Calculations on 4Hb-TaS₂ (on the lattice of TaSe2) with PBE+D3(BJ) yield an avg. NN distance rNN of 2.496 angstrom and an average distance from the S site to its 3 nearest neighbors of 2.496 angstrom.
With DFT (PBEsol), we obtain for Mg1 O10 Sn4 Zn1 (space group Amm2, No. 38) an enthalpy of formation of -1.81 eV/atom.
With GW (G0W0 from PBE), we obtain for cubic CdS (space group F4̄3m, No. 216) (-0.75% biaxial strain in the (110) plane) a theoretical energy gap of 1.92 eV. When unstrained CdS (sphalerite, F-43m) is measured, the band gap is 2.4 eV.
With DFT (PBE), we obtain for Ga2 Mn1 Mo1 (space group P2₁/m, No. 11) an enthalpy of formation of -0.04 eV/atom.
With DFT-LDA, we obtain for Ge1 Mg2 O6 Si1 (space group R3, No. 146) an average electron effective mass of 0.39 mₑ.
With PET-OMAD-S (machine-learned potential), we obtain for HfSiC2 (space group P63mc) an elastic stiffness c44 of 25.35 GPa, a ν_VRH of 0.355, a polycrystalline longitudinal sound velocity of 5.704 km/s, a vt (polycrystal) of 2.701 km/s and a θD from the mean sound velocity of 384.2 K.
With DFT (PBE), we obtain for Cu2 O4 Si1 (space group I4₁/amd, No. 141) (+2.4% biaxial strain in the (001) plane, other dimensions held) a net magnetic moment μ of 0.27 Bohr magnetons per atom.
Calculations on hexagonal GeSb₄Te₇ (space group P3̄m1, No. 164) (-1% uniaxial strain along [0001]) with DFT-LDA yield a mean atomic volume of 29.8 Å3/atom.
With MACE-MPA-0 (machine-learned potential), we obtain for ThNi2 (space group P6/mmm) a mean atomic volume of 18.3 Å3/atom. Experimentally, it has a volume of 17.50 Å³/atom (diffraction).
Calculations on Au1 Ga1 I4 (space group C2/m, No. 12) (at 3 GPa) with PET-MAD-S 1.6+D3(BJ) (machine-learned potential) yield a mean atomic volume of 30.0 Å3/atom.
With HSE06 hybrid DFT, we obtain for Cu3 S4 Sb1 (space group I4̄3m, No. 217) (on the lattice of Na3SbS4) a theoretical direct band gap of 1.920 eV. In experiments on unstrained Cu3 S4 Sb1 (famatinite, I-42m), the band gap is 0.74 eV (298 K).
With PBE+D3(BJ), we obtain for Hf1 S6 Sn2 (space group P3̄m1, No. 164) (-2% biaxial strain in the (0001) plane) an average electron effective mass of 0.49 mₑ.
With DFT-LDA, we obtain for wurtzite AlSb a theoretical energy gap of 1.05 eV. In the lab, AlSb (zincblende, F-43m) shows a band gap of 1.63 eV.
Calculations on K1 Nb1 O3 (space group Pm3̄m, No. 221) (+1.5% biaxial strain in the (001) plane) with PET-OMAD-S (machine-learned potential) yield a lowest zone-center optical phonon frequency (negative if imaginary) of -247.6 cm-1.
Calculations on Sr2RuSnO6 (space group I4/m) (-0.8% uniaxial strain along [001]) with SevenNet-0 (machine-learned potential) yield a mean atomic volume of 13.2 Å3/atom.
Calculations on B4 Fe4 Rh11 Y5 (space group P4/mmm, No. 123) with DFT (PBE) yield a unit-cell edge length a of 4.119 angstrom and a unit cell dimension c of 20.82 angstrom.